Simulation summary

Calculations on ZrPtS4 in C2/m, #12 (uniaxial strain ε = -0.8% along [001]) with PET-OMAD-S+D3(BJ) (machine-learned potential) yield a volume of 18.6 Å³ per atom.
With PBE+D3(BJ), we obtain for TaPtS4 in P2/m, #10 (at a pressure of 0.5 GPa) a volume of 18.9 Å³ per atom.
With r2SCAN, we obtain for CdF2 in P3121, #152 a volume of 12.9 Å³ per atom. In the lab, CdF2 (Fm-3m) shows a volume of 13.03 Å³/atom (diffraction).
Calculations on KNaNiF4 in Fmm2, #42 (biaxially strained by +1% in the (110) plane) with r2SCAN yield a volume of 13.9 Å³ per atom.